Simulation summary

Calculations on SmSb2O4Cl (P4/mmm, tetragonal) with SevenNet-l3i5 (machine-learned potential) yield an elastic modulus C44 of 13.64 GPa, a VRH Poisson's ratio of 0.303, a polycrystalline longitudinal sound velocity of 4.291 km s⁻¹, an aggregate shear-wave velocity VS of 2.282 km s⁻¹ and a θD from elastic constants of 298.7 K.
With MACE-MPA-0 (machine-learned potential), we obtain for ZrPt5Ag2 (I4/mmm) an elastic modulus C44 of 68.69 GPa, a VRH Poisson's ratio of 0.329, a polycrystalline longitudinal sound velocity of 3.830 km s⁻¹, an aggregate shear-wave velocity VS of 1.932 km s⁻¹ and a θD from elastic constants of 252.2 K.
With SevenNet-0 (machine-learned potential), we obtain for Sr2Pd4ZnGe3 (P-4m2, tetragonal) an elastic modulus C44 of 17.85 GPa, a VRH Poisson's ratio of 0.420, a polycrystalline longitudinal sound velocity of 3.746 km s⁻¹, an aggregate shear-wave velocity VS of 1.393 km s⁻¹ and a θD from elastic constants of 172.7 K.
Calculations on NiCo3 (P4/nmm) with EAM (force field) yield an elastic modulus C44 of 105.1 GPa, a VRH Poisson's ratio of 0.333, a polycrystalline longitudinal sound velocity of 5.510 km s⁻¹, an aggregate shear-wave velocity VS of 2.757 km s⁻¹ and a θD from elastic constants of 412.9 K.
With LDA, we obtain for chalcopyrite silver indium selenide an elastic modulus C44 of 13.88 GPa, a VRH Poisson's ratio of 0.411, a polycrystalline longitudinal sound velocity of 3.560 km s⁻¹, an aggregate shear-wave velocity VS of 1.383 km s⁻¹ and a θD from elastic constants of 155.5 K. Experiment gives AgInSe2 (I-42d) a longitudinal speed of sound of 3.296 km/s (tetragonal chalcopyrite, ceramic, ultrasonic resonance interference), a transverse speed of sound of 1.515 km/s (tetragonal chalcopyrite, ceramic, ultrasonic resonance interference) and a Debye temperature of 138 K (chalcopyrite, single crystal).
With PET-OMat-S (machine-learned potential), we obtain for SnGe7 (P-4m2, tetragonal) an elastic modulus C44 of 44.78 GPa, a VRH Poisson's ratio of 0.221, a HV (empirical estimate) of 5.318 GPa, a polycrystalline longitudinal sound velocity of 4.386 km s⁻¹, an aggregate shear-wave velocity VS of 2.626 km s⁻¹ and a θD from elastic constants of 293.9 K.
Calculations on ScZrBi (P4/nmm) with PET-OMat-S (machine-learned potential) yield an elastic modulus C44 of 18.33 GPa and a VRH Poisson's ratio of 0.407.
With r2SCAN, we obtain for Co3Sb (Pm-3m) an elastic modulus C44 of 148.6 GPa, a VRH Poisson's ratio of 0.250, a polycrystalline longitudinal sound velocity of 6.248 km s⁻¹, an aggregate shear-wave velocity VS of 3.608 km s⁻¹ and a θD from elastic constants of 518.5 K.